Calculated properties

compound	space group	case	method	volume [Å3/atom]	measured
NiSi2	#140	under biaxial strain of +2.4% in the (001) plane	DFT (PBEsol)	13	unstrained NiSi2 (Fm-3m): volume 13.17 Å³/atom (diffraction)
Cs3YBr6	#225	-	DFT (PBEsol)	45	-
Rh6PbGe	#187	under biaxial strain of -1.2% in the (0001) plane	SevenNet-0 (machine-learned potential)	15	-
ordered Zr0.5Ti0.5Ge	#166	-0.8% uniaxial deformation along [0001]	PET-MAD-S 1.6 (machine-learned potential)	19	-
Ru2PbSi	#4	-	MACE-MPA-0 (machine-learned potential)	17	-
CaTiO3	P4mm	-	SCAN	12	CaTiO3 (Pnma): volume 11.18 Å³/atom (diffraction)
Ta2O5	#65	under biaxial strain of -1.5% in the (010) plane	DFT-LDA	13	unstrained Ta2O5 (Pmmm): volume 12.73 Å³/atom (diffraction)
ZnSnAsSb	#160	-1% uniaxial deformation along [1-100]	PET-OMAD-S (machine-learned potential)	28	-
tetragonal LaNbO4	-	-	r2SCAN+D3(BJ)-ATM	14	LaNbO4 (C2/c): volume 13.95 Å³/atom (diffraction)
BaSrTi2O6	Fm-3m	-1.5% biaxial strain in the (001) plane	DFT-LDA	12	-
LiAgV2O6	#15	-	PBE+U	15	-
Ga3As2Bi	#119	-	PBEsol+D3	25	-